Formula  Symmetry  Case  Method  Remark  Result  lab value
In3YN4  Pm-3m, #221  -  DFT-PBEsol  -  N(E) within ~0.4 eV of EF 0.225 states/eV per atom  -
MnCrO4  Cmcm, #63  In atom occupying a Cr lattice site, 1/6 substitution  DFT-r2SCAN  not the ground state  cell length a 5.629 Å; average distance from the impurity site to the 4 nearest atoms 2.024 Å  -
HgCd7S4Se4  P1, #1  -  HSEsol  -  calculated largest energy gap near the Fermi level 1.413 eV; calculated energy gap between occupied and unoccupied states 1.413 eV  -
ZnRhIrTa  I-4m2, #119  Ga atom occupying a Zn lattice site, x_Ga = 20%  DFT-r2SCAN  -  cell length a 4.076 Å; c-axis lattice parameter 7.078 Å; average distance from the impurity site to the 12 nearest atoms 2.761 Å; change in average atomic volume 0.197 %  -
Co4TaNb2TiSi4  Pmm2, #25  -  DFT-r2SCAN  doubtful: it includes the strain energy of another functional's geometry  mixing enthalpy with respect to Pmm2 Ti3TaCo4Si4 and Pmm2 Nb3TaCo4Si4 34.95 meV per atom  -
Ni2CoRu(11-20) slab  P-6m2, #187  7.6 Å thin film  DFT-PBEsol  -  N(E) within ~0.2 eV of EF 1.589 states/eV per atom; spin polarisation of the electronic states near the Fermi level -36.85 %; largest single-site spin moment (m_max) 1.942 μ_B  -
Ti2WAl  Fm-3m  (110) surface, 8.9 Å film  HSE12  -  work function 4.74 eV  -
HgCd4TeSSe3  Pm, #6  -  DFT-PBEsol  -  mixing enthalpy with respect to R3m Cd4HgS2Se3 and R3m Cd4HgTe2Se3 0.644 meV per atom  -
Pb5S4Se(100) slab  I4/m, #87  9.4 Å thin film  DFT-HSE06  -  VBM depth below vacuum 4.85 eV  -
CaPtP  P-6m2  (11-20) surface, 10.0 Å film  vdW-DF  doubtful: it includes the strain energy of another functional's geometry  surface energy 1.10 J m⁻²  -
NbTa2Sc3C6(010) slab  C2/m, #12  14.3 Å thin film  DFT-PBEsol  -  calculated band-gap energy 0.00 eV  -
Sn2ZrSe6  -  nanosheet  DFT (LDA)  -  VBM depth below vacuum 6.32 eV  -
alpha-PbO2  Pbcn, #60  Fe atom occupying a Pb lattice site, 1/8 substitution  DFT-r2SCAN  doubtful  energy of substitution -0.20 eV  -
RuCs4O4  I4/m, #87  -  MACE-MPA-0 (machine-learned potential)  not the ground state  GH 6.56 GPa; Hill-averaged Young's modulus 17.78 GPa; elastic stiffness constant C11 33.34 GPa; elastic stiffness constant C12 12.38 GPa; elastic stiffness constant C13 13.88 GPa; elastic stiffness constant C33 36.50 GPa  -
ZrSe2  P4/nmm, #129  Bi atom occupying a Se lattice site (8-fold site), 1/16 substitution  DFT-HSE06  -  calculated energy gap between occupied and unoccupied states 0.000 eV  -
RuCoV2  P4/mmm, #123  -  HSEsol  -  V/N 12.4 Å^3/atom  -
MoTaS2Se2  P3m1, #156  -  TM  -  N(E) within ~0.4 eV of EF 0.349 states/eV per atom  -
V2Mo2S3Te5  P3m1, #156  neutral antisite Te on the S sublattice (site 3 of 3), supercell size: 36 atoms, reference: pure elements  SOGGA  doubtful: it includes the strain energy of another functional's geometry  formation enthalpy 0.40 eV  -
TaNbMoCr  F-43m  (110) surface, 8.9 Å film  DFT-PBEsol  -  calculated band-gap energy 0.00 eV  -
NiRu3La2  R-3m, #166  Sr atom occupying a La lattice site, 1/8 substitution  DFT-PBEsol  -  energy of substitution 1.32 eV  -
Al5Ag3  P4mm, #99  Cd atom occupying an Al lattice site (site 5 of 5), 1/20 substitution  SOGGA  -  N(E) within ~0.4 eV of EF 0.283 states/eV per atom  -
Ni3Si4  P-1, #2  neutral Ni monovacancy (10-fold site), simulation box of 35 atoms  DFT-r2SCAN  -  N(E) within ~0.4 eV of EF 0.318 states/eV per atom  -
Ir3Ca2O8  R-3m, #166  Na atom occupying a Ca lattice site, 1/4 substitution  DFT (LDA)  -  N(E) within ~0.4 eV of EF 0.621 states/eV per atom  -
HfCrAs2  P-3m1, #164  vanadium atom occupying a Hf lattice site, 1/8 substitution  DFT-r2SCAN  -  energy of substitution 1.28 eV  -
SrAl2Ge2O8  P-3  -  DFT-PBEsol  -  elastic stiffness constant C44 27.76 GPa; Poisson's ratio (Hill) 0.331; aggregate compressional wave velocity VP 6.130 km s⁻¹; transverse wave speed cT in a polycrystalline solid 3.083 km s⁻¹; Debye temperature (elastic) 419.3 K  -
CdLi2GeS4  Pmn21, #31  -  DFT-PBEsol  -  V/N 20.9 Å^3/atom  volume 21.10 Å³/atom (296 K, diffraction)
MgTiNi4  F-43m  Au substituting for Ni, 1 in 16  DFT-HSE06  -  energy of substitution 0.37 eV  -
RbClF(100) slab  I4/mmm, #139  7.9 Å thin film  DFT-r2SCAN  -  surface energy 0.36 J m⁻²  -
Hg3As2Cl2  P-1, #2  -  CAM-B3LYP  -  calculated largest energy gap near the Fermi level 4.184 eV; calculated energy gap between occupied and unoccupied states 4.184 eV  -
Ga3Pb3Ge2SbO14  P321, #150  neutral antisite Sb on the Ga sublattice, supercell size: 46 atoms, reference: pure elements  DFT-HSE06  -  formation enthalpy 3.12 eV  -
ZnCd4SeTe4  R3m, #160  -  vdW-DF3-opt2  doubtful: the gap is so narrow that the bands may be inverted  direction-averaged hole mass mh (harmonic mean) 0.107 m_e  -
CsBr3(010) slab  Pnma, #62  13.1 Å thin film  WC  -  VBM depth below vacuum 6.13 eV  -